Q: What does r2SCAN+SOC give for Ti8Hg (I4/mmm)?
A: The formation energy from the elements is -0.04 eV/atom.

Q: What does r2SCANh give for delafossite copper(I) gallium oxide (at 2.5 GPa)?
A: The calculated band gap is 2.21 eV.
When CuGaO2 (R-3m) at ambient pressure is measured, the band gap is 2.55 eV (powder, optical absorption).

Task: estimate the r2SCAN0 result for indium gallium zinc oxide (InGaZnO₄) (R3m) (-3% biaxial (0001) strain at constant perpendicular cell length).
Answer: calculated band gap 4.26 eV
In experiments on unstrained InGaZnO4 (R-3m), the band gap is 3.27 eV (powder, optical gap).

Task: estimate the HSE06 result for CuIrSr₂ (R3m).
Answer: formation energy from the elements -0.14 eV/atom